Simulation summary

tetragonal Ta4Fe2NiPdSn4 [#82] | DFT (PBEsol) | formation enthalpy -0.25 eV per atom
monoclinic In3AlN2As2 [#6], on the lattice of Ga3AlN2As2 | LAK | DOS near E_F (about ±0.2 eV) 0.114 states/eV per atom
tetragonal W2Rh4CuNi [#129] | r2SCAN meta-GGA | volume per atom 13.6 A^3/atom
orthorhombic Lu2S2Te [#71] | rev-vdW-DF2 | electron effective mass m* 0.53 mₑ
rhombohedral Sb2S3 [#167], at 1 GPa | DFT-LDA | calculated smallest direct gap 0.894 eV; vs expt.: Sb2S3 (Pnma) at ambient pressure: smallest direct gap 1.72 eV (single crystal, optical absorption)
orthorhombic Co5Ni6Al [#71] | DFT (PBEsol) | DOS near E_F (about ±0.4 eV) 1.096 states/eV per atom | electron spin polarization in an energy window around E_F -62.68 % | maximum atom-resolved spin moment 1.722 μ_B
monoclinic ReOF4 [#15] | r2SCAN meta-GGA (remark: doubtful: it includes the strain energy of another functional's geometry) | formation enthalpy -2.26 eV per atom
TiNi2Si6 [P-3m1] | HSE12s | calculated band gap 0.00 eV
tetragonal Ga7N5P2 [#119], +2% uniaxial strain along [001], other dimensions held | r2SCAN meta-GGA | mean NN distance 2.049 angstrom | shortest bond length from P to its first coordination sphere 2.277 angstrom | longest center-to-vertex distance in the P coordination polyhedron 2.277 angstrom
tetragonal ZnTe [#129] | rVV10 | volume per atom 28.2 A^3/atom; vs expt.: ZnTe (F-43m): volume 28.22 Å³/atom (diffraction)
orthorhombic Na2HgSnS2Te2 [#42] | HSE06 hybrid DFT | a 8.366 angstrom | b 8.980 angstrom | lattice parameter c 13.84 angstrom | crystallographic density D_x 4.375 g/cm^3 | mean NN distance 2.611 angstrom | shortest bond length from Na to its first coordination sphere 2.733 angstrom
rhombohedral As2S2Se [#166], +1.5% biaxial strain in the (0001) plane, other dimensions held | r2SCAN+D3(BJ) | m_h* (harmonic average over directions) 0.523 mₑ | energy difference ΔE with respect to the unstrained lattice 4.499 meV atom⁻¹ | average in-plane stress (tensile positive) 2.284 GPa